Simulation summary

Crystal & Symmetry & Case & Functional & Remark & Result & observed \\
\hline
ScRhIn5 & No. 123 & - & MS1 & doubtful: it includes the strain energy of another functional's geometry & formation energy -0.4 eV/atom & - \\
wurtzite-derived beryllium silicon nitride & - & +0.75% equibiaxial strain in (001) & HSE06 & - & volume 8 Å³/atom & unstrained BeSiN2 (Pna21): volume 8.36 Å³/atom (diffraction) \\
ZnIn2 & No. 225 & - & HSE06 & - & lowest optical phonon at the zone centre (negative if imaginary) 97.57 cm⁻¹ & - \\
Cs2MoBr5I & No. 107 & - & r2SCAN & - & calculated band gap 0.0 eV & - \\
Li8SnPbO8 & No. 38 & - & LDA+U & - & volume 10 Å³/atom & - \\
MgPbSnS3 & No. 156 & - & BEEF-vdW & - & lowest optical phonon at the zone centre (negative if imaginary) 43.29 cm⁻¹ & - \\
In4GaAs4Bi & No. 160 & - & PBEsol & - & formation energy -0.1 eV/atom & - \\
Sn2HfGe3Se12 & No. 1 & - & r2SCAN & - & volume 30 Å³/atom & - \\